PBE0 predicts that SrZnB2O5 in C2 (remark: without LO-TO splitting) has a top optical phonon of 1382 cm⁻¹.
r2SCAN gives Hf3Zn3N in Fd-3m a shear modulus of 95 GPa and a Young's modulus of 235 GPa.
Boltzmann equation in r²SCAN, with Mn's mass set to 200.6 gives MnGa2S4 in I-4 (temperature: 300, mass of: Mn, mass: 200.6) a mean width of the phonons, as a share of their frequency, at 300 K by the Boltzmann equation in r2SCAN, with one element's mass changed of 0.87 %, a share of the lattice thermal conductivity that is tunnelling between modes at 300 K by the Boltzmann equation in r2SCAN, with one element's mass changed of 0.64 %, a share of the heat-carrying phonons' scattering that is by four-phonon collisions at 300 K by the Boltzmann equation in r2SCAN, with one element's mass changed of 9.3 % and a free path beyond which half of the heat is carried at 300 K by the Boltzmann equation in r2SCAN, with one element's mass changed of 145.3 nm.
r2SCAN gives Zr2Se3 in C2/m a ratio of the second-greatest to the greatest of the three principal plasma energies of 0.98, a share of sunlight that a flat surface absorbs of 56 %, a transmittance of daylight through a film 10 nm thick of 63 %, a plasmonic quality −ε1/ε2 at 633 nm of 0.00, a reflectance at 633 nm of 29 % and a contrast of the reflectance between polarisations at 633 nm of 4 points.
r2SCAN gives CaGd2Te4 in I-42d a calculated band gap of 1.3 eV.
Boltzmann equation in the hybrid HSE06 gives Ca2LaRuO6 in Pc a share of the lattice thermal conductivity that is tunnelling between modes at 300 K by the Boltzmann equation in HSE06 of 21.65 % and a mean width of the phonons, as a share of their frequency, at 300 K by the Boltzmann equation in HSE06 of 3.26 %.
HSE06 gives MgHfN2 in I4_1/amd a calculated band gap of 1.8 eV.
In the lab, CuRh2O4 (I41/amd) shows a volume of 10.76 Å³/atom (295 K, diffraction). r2SCAN gives tetragonal spinel CuRh2O4 a volume of 11 Å³ per atom.
r2SCAN gives Bi6IrO12 in R-3 a net moment of 0.0 μB per atom.
r²SCAN+rVV10 predicts that the Zr3SiO8 (103) surface in I-42m has a surface energy of 1.8 J/m².
r2SCAN gives the HfTi3C4 (100) surface in Cmmm a surface energy of 1.8 J/m².
r²SCAN+rVV10 predicts that Ti2ZnN in Cmcm has a ratio of the second-greatest to the greatest of the three principal plasma energies of 0.72, a share of sunlight that a flat surface absorbs of 45 %, a transmittance of daylight through a film 10 nm thick of 23 %, a plasmonic quality −ε1/ε2 at 633 nm of 0.00, a reflectance at 633 nm of 52 % and a contrast of the reflectance between polarisations at 633 nm of 1 points.
r²SCAN+rVV10 predicts that antiperovskite La3InO in Pm-3m has a shear modulus of 41 GPa and a Young's modulus of 104 GPa.
r2SCAN predicts that VCo4Be3 in R-3m (remark: the magnetic order is undecided) has a largest atomic moment of 0.27 μB, a magnetisation of 0.00 T, a size of the spin polarisation at Fermi level of 0.00 % and a lead of parallel spins over the best other order of 0.0 meV per magnetic atom.
r2SCAN predicts that GdNbRu2 in Fm-3m has a bulk modulus of 176 GPa.
r²SCAN+rVV10 predicts that the CsMgSbTe3 (001) surface in Cmc2_1 has a surface energy of 0.3 J/m².